HfZrGe2O8 in I-4 (-4.5% biaxial strain in the (001) plane, other dimensions held) was studied in PBE, where its theoretical energy band gap equals 4.46 eV. Mo2V2S7Se in P3m1 was studied in optB88-vdW (remark: doubtful: it includes the strain energy of another functional's geometry), where its formation energy per atom equals -1.01 eV/atom. Cu2AgSn in Fm-3m was studied in SCAN, where its theoretical energy band gap equals 0.00 eV. Within PET-OMat-S+D3(BJ) (machine-learned potential), Sn5Ge6Si3 in R3m (-1.5% biaxial strain in the (0001) plane) is found to have a total energy per atom referenced to zero strain of 4.495 meV per atom and an average of the two in-plane principal stresses (tension taken as positive) of -1.862 GPa. Within optB88-vdW, tetragonal Mo2B (+2% biaxial strain in the (001) plane) is found to have a D(E) averaged from about 0.2 eV below to about 0.2 eV above EF of 0.786 states/eV per atom. Within SevenNet-l3i5 (machine-learned potential), InAl4N5 in R-3m is found to have an average volume per atom of 9.3 Å^3/atom. Experimentally, unstrained SrRuO3 (orthorhombic perovskite, Pnma) has a saturation moment per atom of 0.32 μB (single crystal, magnetization). SrRuO3 in I4/mcm (+2.4% uniaxial strain along [110], other dimensions held) was studied in LDA, where its magnetic moment per atom equals 0.16 μB/atom. hafnium tin sulfide (HfSnS4) in P-4m2 was studied in SCAN (remark: doubtful), where its D(E) averaged from about 0.2 eV below to about 0.2 eV above EF equals 0.065 states/eV per atom. Within PBE+D3(BJ), niobium sulfide (NbS2) in P-3m1 is found to have a D(E) averaged from about 0.2 eV below to about 0.2 eV above EF of 0.539 states/eV per atom, a Fermi velocity averaged over the Fermi surface of 4.864 10⁵ m/s, a Hill shear modulus of 41.46 GPa, a Hill-averaged Young's modulus of 98.57 GPa, a C11 of 175.8 GPa and a C12 of 33.24 GPa. Within PBEsol, RbBe2BO3F2 in R32 is found to have an orientationally averaged effective hole mass (harmonic average) of 2.507 mₑ. SrAg2ZrS4 in Cmm2 was studied in r2SCAN, where its conduction-band effective mass equals 0.63 mₑ. zirconium titanium vanadium nitride (ZrTi3V2N6) in Pmm2 was studied in GFN1-xTB (tight binding) (remark: without LO-TO splitting), where its top zone-centre optical mode equals 636 cm-1. Experiment gives ZrO2 (tetragonal, P42/nmc) at ambient pressure a highest zone-centre phonon of 648 cm⁻¹ (powder, Raman spectroscopy). Within PBEsol, zirconium oxide (ZrO2) in P4_2/nmc (at 6 GPa) (remark: without LO-TO splitting) is found to have a top zone-centre optical mode of 670 cm-1. AuNiCd2Pb2 in F222 was studied in AM05, where its lowest optical phonon frequency at Γ (imaginary shown as negative) equals 39.84 cm-1. Ga8Se5S3 in Cm was studied in PBE+D3(BJ), where its formation energy per atom equals -0.62 eV/atom. In experiments on unstrained RuB2 (Pmmn), the volume is 8.97 Å³/atom (diffraction). orthorhombic RuB2 (+1.6% biaxial strain in the (001) plane) was studied in PBEsol, where its average volume per atom equals 9.1 Å^3/atom.